Ga2AlP3 (P63mc) was studied in DFT-PBE, where its volume equals 20.9 Å³ per atom.
Within vdW-DF-C09, ordered Si₁.₅Ge₀.₅C (Imm2, orthorhombic) is found to have a density of states within about 0.2 eV of the Fermi level of 0.130 states/eV per atom.
Within DFT (r2SCAN), Cr₄CaBaO₈ (Cmc2₁, orthorhombic) is found to have a largest spin moment on one atom of 2.820 μB.
Within DFT-PBEsol, SnHfSr₂O₆ (P4/mmm, tetragonal) is found to have a volume of 13.6 Å³ per atom.
Within DFT-PBE, Mn₂FeCuO₆ (R3, rhombohedral) is found to have a largest spin moment on one atom of 3.394 μB.
SbTaAs₂Cl₂ (P3m1, trigonal) (at 4 GPa) was studied in PBE+D3(BJ), where its density of states within about 0.2 eV of the Fermi level equals 0.754 states/eV per atom.
Within DFT (r2SCAN), MgGePBi (R3m, rhombohedral) is found to have a mean Fermi velocity of 7.759 10⁵ m/s.
Measurements on ZnNi (Pm-3m) find a = 2.91 Å (CsCl type). beta-ZnNi (Pm-3m, cubic) was studied in DFT-PBEsol, where its density equals 8.978 g/cm³, its mean distance to the nearest neighbour equals 2.461 Å, its lattice constant a equals 2.842 Å and its mean distance from the Ni site to its 8 nearest neighbours equals 2.461 Å.
Within DFT-PBEsol, a two-dimensional crystal of ordered W₀.₅Mo₀.₅Te₂ (+1% uniaxial strain along a shortest lattice vector) is found to have a lattice constant a of 3.457 Å, a lattice constant b of 6.245 Å, a mean distance to the nearest neighbour of 2.727 Å, a height between the outermost atoms of 4.131 Å, a shortest distance from W to its first shell of neighbours of 2.690 Å and a longest distance from W to its first shell of neighbours of 2.836 Å.
Within DFT-PBE, MgAgAs-type PtTiGe (+2.4% uniaxial strain along [001]) is found to have a lowest optical phonon at the zone centre (negative if imaginary) of 183.3 cm⁻¹, a mean electronic relative permittivity of 20.08 and a long-wavelength refractive index (mean over directions) of 4.481.
AlGa₅P₆ (C222, orthorhombic) (+1.2% biaxial strain in the (001) plane) was studied in DFT (r2SCAN) (remark: without LO-TO splitting), where its highest zone-center phonon frequency equals 441 cm⁻¹.
Within DFT (LDA), SnTaCa₂O₆ (P4/mmm, tetragonal) is found to have a density of 6.286 g/cm³, a mean distance to the nearest neighbour of 2.140 Å, a lattice constant a of 5.631 Å, a lattice constant c of 3.964 Å and a mean distance from the Ca site to its 12 nearest neighbours of 2.811 Å.
Within PET-OMAD-S (machine-learned potential), Al₂GaIn₃Sb₆ (P3m1, trigonal) is found to have a lowest optical phonon at the zone centre (negative if imaginary) of 25.07 cm⁻¹.
Within PET-OMAD-S (machine-learned potential), GaSc₂N₃ (Cm, monoclinic) is found to have a formation energy of -1.39 eV per atom.
Experimentally, unstrained AlSb (F-43m) has a band gap of 1.62 eV (300 K). wurtzite AlSb (P63mc) (-1.2% biaxial strain in the (0001) plane) was studied in r²SCAN+D3(BJ), where its calculated band gap equals 1.36 eV.
Ni₂CoRu₂Si₁₀ (R3m, rhombohedral) was studied in DFT-PBEsol, where its volume equals 13.6 Å³ per atom.
In the lab, SiC (R3m) shows a volume of 10.33 Å³/atom (diffraction). Within DFT (r2SCAN), SiC (P-6m2) is found to have a volume of 9.0 Å³ per atom.
Within r²SCAN+D4, Al₂InAsP₂ (Cm, monoclinic) is found to have a volume of 22.7 Å³ per atom.
AuPd (R-3m, rhombohedral) (+1.2% uniaxial strain along [1-100]) was studied in PET-OMAD-S (machine-learned potential), where its volume equals 15.7 Å³ per atom.
Within rev-vdW-DF2, MoHfSe₂Te₂ (P2/m, monoclinic) is found to have a volume of 24.4 Å³ per atom.
Within DFT (LDA), Sn4SSe2Te (Pm) is found to have a hole mass (harmonic mean over directions) of 0.213 m_e.
Within DFT-PBEsol, Ni₃Co₂Tb (Cmmm, orthorhombic) (-2% biaxial strain in the (100) plane) is found to have a density of states within about 0.2 eV of the Fermi level of 1.780 states/eV per atom, a spin polarisation near the Fermi level of -66.66 %, a largest spin moment on one atom of 5.782 μB, an energy relative to the unstrained cell of 9.070 meV/atom and a mean in-plane stress, positive in tension of -5.905 GPa.
AuCu3-type In₃Sc (Pm-3m, cubic) (on the lattice of YIn3) was studied in WC, where its density of states within about 0.2 eV of the Fermi level equals 0.519 states/eV per atom.
A two-dimensional crystal of SnSSe (-1.2% biaxial strain in its plane) was studied in DFT (r2SCAN) (remark: doubtful), where its electron affinity equals 4.99 eV.